Calculated properties

DFT-PBE predicts that ordered PbZr₀.₅Ti₀.₅O₃ (Pmm2, orthorhombic) (-0.5% biaxial strain in the (001) plane) has an energy difference ΔE with respect to the unstrained lattice of 0.265 meV/atom and a mean in-plane stress σ_∥ (positive = tensile) of -0.480 GPa.

PET-OMAD-S (machine-learned potential) gives hexagonal molybdenum disilicide an atomic volume of 13.2 A^3/atom. In experiments on MoSi2 (I4/mmm), the volume is 13.42 Å³/atom (diffraction).

GFN1-xTB (tight binding) predicts that a free-standing 2D crystal of ordered ZrTa₀.₅Nb₀.₅S₂Se₂ (+0.75% biaxial strain in its plane) has a DOS near E_F (about ±0.2 eV) of 1.050 states/eV per atom, an energy difference ΔE with respect to the unstrained lattice of 0.843 meV/atom and an average in-plane stress σ_2D (+ tensile, − compressive) of 0.384 N/m.

DFT-PBE predicts that ordered Hf₀.₅Ti₀.₅Cl₄ (P2, monoclinic) has a calculated E_g of 2.31 eV.

DFT (r2SCAN) predicts that Fe₂CoPt (P6̄m2, hexagonal) has a magnetic moment per atom of 1.95 Bohr magnetons per atom.

revPBE predicts that VAl2 (P6/mmm) (remark: without LO-TO splitting) has a top zone-centre optical mode of 391 1/cm.

PBE+D3(BJ) predicts that KLaSn₂O₆ (P4/mmm, tetragonal) (remark: doubtful) has a hole conductivity effective mass (directional harmonic mean) of 1.998 m_e.

PBE0@PBE predicts that ordered W₀.₅Mo₀.₅S₂ (P6̄m2, hexagonal) (+2% uniaxial strain along [1-100], other dimensions held) has a calculated E_g of 1.95 eV. As measured, unstrained W0.5Mo0.5S2 (alloy, P63/mmc) has a band gap of 1.4 eV (photoluminescence at ambient conditions).

PBE0@PBE gives CuPt-ordered GaP₀.₅As₀.₅ (R3m, rhombohedral) a calculated minimum direct energy gap of 2.474 eV. When GaP0.5As0.5 (alloy, F-43m) is measured, the smallest direct gap is 2.04 eV (polycrystal, 1e+17 carriers per cm³, 300 K, electroreflectance).

PET-OMat-S (machine-learned potential) gives Tl4GaAlSb6 (Pm) a lowest zone-centre optic mode frequency (negative when imaginary) of 13.64 1/cm.

DFT-PBEsol predicts that Hf2CN (R-3m) (-0.75% uniaxial strain along [0001]) has a mean strain normal to the load axis of 0.177 %.

DFT (r2SCAN) predicts that vanadium dioxide (I4₁/amd, tetragonal) has an atomic volume of 10.8 A^3/atom. Experimentally, VO2 (P21/c) has a volume of 9.79 Å³/atom (diffraction).

DFT (LDA) predicts that KScSn₂O₆ (Amm2, orthorhombic) has a calculated minimum direct energy gap of 1.308 eV.

DFT (LDA) gives Fe₂Co (Fmmm, orthorhombic) (+0.75% biaxial strain in the (010) plane) a DOS near E_F (about ±0.2 eV) of 0.647 states/eV per atom, an average v_F of 4.085 10⁵ m/s, a spin polarization near E_F of -43.66 % and a max. atomic spin moment m_s of 2.560 Bohr magnetons.

DFT-PBE gives TaNb₂N₃ (Immm, orthorhombic) (at 2 GPa) an atomic volume of 10.7 A^3/atom.

PBE+U gives MnNi₂Sn₃O₉ (C2/c, monoclinic) a heat of formation of -1.64 eV/atom.

DFT-PBE predicts that cubic BaZrO3 (Pm-3m) (remark: doubtful) has a hole conductivity effective mass (directional harmonic mean) of 1.218 m_e.

GFN1-xTB (tight binding) predicts that PtCo₃Si₄ (R3, rhombohedral) has a lowest zone-centre optic mode frequency (negative when imaginary) of 92.55 1/cm.

GW (G0W0@PBE) gives AlBN₂ (R3m, rhombohedral) a calculated minimum direct energy gap of 5.515 eV.

PET-OMat-S+D3(BJ) (machine-learned potential) gives a free-standing 2D crystal of ordered HfS₁.₅Se₀.₅ (+3% uniaxial strain in its plane, at right angles to a shortest lattice vector, other dimensions held) an energy difference ΔE with respect to the unstrained lattice of 7.999 meV/atom and an in-plane uniaxial stress (+ tensile, − compressive) of 2.183 N/m.

rSCAN gives lanthanum vanadite (R3̄c, rhombohedral) a magnetic moment per atom of 0.40 Bohr magnetons per atom.

PBEsol0 predicts that wurtzite gallium(III) arsenide has a calculated E_g of 2.15 eV. Experiment gives GaAs (zincblende, F-43m) a band gap of 1.42 eV (300 K, spectroscopic ellipsometry).

r2SCAN+rVV10 predicts that tantalum diselenide (Pa3̄, cubic) has a shear sound speed (polycrystalline) of 2.181 km/s and a Debye temperature (elastic) of 263.1 K. Experiment gives TaSe2 (1T, commensurate CDW (star-of-David), triclinic AC stacking, P-1) a Debye temperature of 206 K (single crystal, calorimetric, specific heat).

DFT-PBE gives ordered AlP₀.₆As₀.₄ (R3m, rhombohedral) (+2% uniaxial strain along [0001], other dimensions held) a mean nearest-neighbour (NN) spacing of 2.429 angstrom, a smallest first-neighbour distance of arsenic of 2.457 angstrom and a longest As–X distance (X = first-shell neighbor) of 2.510 angstrom.

DFT-PBEsol predicts that Sn₂CGe (P3m1, trigonal) has a heat of formation of 0.63 eV/atom.

PET-OMat-S (machine-learned potential) predicts that ordered Cd₀.₅Hg₀.₅Se (P4̄m2, tetragonal) (-4.5% biaxial strain in the (001) plane) has an atomic volume of 29.4 A^3/atom.

DFT-PBE predicts that ZrTa4C5 (R-3m) (-3% biaxial strain in the (0001) plane) has an a of 3.099 angstrom, a unit cell dimension c of 40.02 angstrom, a density of 13.10 g cm⁻³, a mean nearest-neighbour (NN) spacing of 2.219 angstrom, a smallest first-neighbour distance of zirconium of 2.299 angstrom and a longest Zr–X distance (X = first-shell neighbor) of 2.299 angstrom.

DFT (LDA) predicts that SnC₇ (P4̄3m, cubic) has an elastic stiffness c44 of 238.2 GPa, a VRH Poisson's ratio of 0.207, a Vickers hardness H_V from an empirical formula of 33.04 GPa, a polycrystalline longitudinal elastic wave velocity v_l of 10.46 km/s, a shear sound speed (polycrystalline) of 6.355 km/s and a Debye temperature (elastic) of 1055 K.

hybrid DFT (HSE06) gives Cs2TeBr6 (Fm-3m) (on the lattice of Cs2TeI6) a calculated E_g of 3.04 eV.

GFN1-xTB (tight binding) gives wurtzite Si₀.₅Ge₀.₅ (P6₃mc, hexagonal) an incompressibility of 76 GPa.

DFT-PBE gives CdZn3O4 (Pm) (+3% biaxial strain in the (001) plane) a calculated E_g of 0.22 eV. Experiment gives CdZn3O4 (alloy, P63mc) a band gap of 2.46 eV (film, near-band-edge luminescence).

DFT (LDA) predicts that BiSbTe₄ (Pmn2₁, orthorhombic) (remark: doubtful: it includes the strain energy of another functional's geometry) has a heat of formation of -0.05 eV/atom.